1. SrPtO3 in Imma, #74, +2% (100) biaxial strain, out-of-plane dimension fixed: HISS computed E_gap 2.15 eV
2. TiTaB2 in Amm2, #38: PBEsol+DMFT largest paramagnetic-state d-shell local moment at long times 0.068 μB, maximum short-time (τ = 0) d-shell moment 1.560 μB, quasiparticle mass enhancement factor m*/mb 1.059
3. ScHf3Zr2 in P-62m: r2SCAN meta-GGA atomic volume 22.9 A^3/atom
4. WMo3 in P4/nmm: DFT-LDA (remark: doubtful) density of states within about 0.2 eV of the Fermi energy 0.534 states/eV per atom
5. PbCd3S4 in Cm, #8, same cell size and shape as PbCd3Se4: HSE06 hybrid DFT average nearest-neighbor distance 2.621 Å, average first-shell bond length around the S site 2.689 Å
6. H2AlBr5 in P1, #1: DD-r2SCANH computed E_gap 7.26 eV
7. RbNa2YCl6 in R3, #146: GGA-PBEsol B0 17 GPa
8. CaNi3B in P4mm, #99: GGA-PBEsol ΔEf -0.23 eV atom⁻¹
9. Mg3Cu3In in R-3m, #166: r2SCAN+SOC (remark: doubtful) density of states within about 0.2 eV of the Fermi energy 0.308 states/eV per atom
10. Zr2CS in R3m: GGA-PBEsol ΔEf -1.48 eV atom⁻¹
11. Hf4PtCu in P4/mmm, #123: r2SCAN meta-GGA e-ph resistivity at 300 K (I ∥ ab) 31.59 micro-ohm cm, phonon-induced electrical resistivity in the c direction at 300 K 70.97 micro-ohm cm, electron-phonon interaction constant lambda 0.484, average distance an electron travels between collisions at 300 K 5.821 nm
12. kesterite CZTS, uniaxially strained by -4.5% along [001]: r2SCAN meta-GGA atomic volume 19.6 A^3/atom [lab value: unstrained Cu2ZnSnS4 (I-4): volume 20.02 Å³/atom (293 K, diffraction)]
13. MnNi5 in Cmmm, #65, [100]–[010] shear strain: +2.25%: GGA-PBEsol lowest optical phonon frequency at Γ (imaginary shown as negative) 192.1 cm^-1
14. ScInSe2 in R-3m, #166: PET-OMAD-S (machine-learned potential) B0 44 GPa
15. TaRhPdAg in Pmmm, #47: optPBE-vdW density of states within about 0.2 eV of the Fermi energy 1.145 states/eV per atom, average vF 2.602 10⁵ m/s
16. Sr2BaGa in P4mm: r2SCAN+SOC atomic volume 44.2 A^3/atom
17. indium(III) sulfide in C2/m, #12: GGA-PBEsol computed direct band gap 0.982 eV [lab value: In2S3 (β, tetragonal, spinel type, I41/amd): smallest direct gap 2.03 eV]
18. GeSn2S6 in R-3: DFT-LDA (remark: doubtful) directionally averaged hole effective mass (harmonic mean) 1.483 m_e
19. CH2ClF in P21, at 2 GPa: HSE06+D3 computed E_gap 8.05 eV
20. HfSi2GeO8 in Cmm2, #35: HSE12 computed direct band gap 5.213 eV
21. ScNb2Ru3 in P4/mmm, #123: OFR2 ΔEf -0.42 eV atom⁻¹
22. BaSrLaRuO6 in R3, #146: MACE-MPA-0 (machine-learned potential) (remark: not the ground state) atomic volume 15.7 A^3/atom
23. TiCuAl in Immm, #71: GGA-PBEsol atomic volume 14.3 A^3/atom
24. CGe5 in P3m1: PET-OMat-S (machine-learned potential) ΔEf 0.42 eV atom⁻¹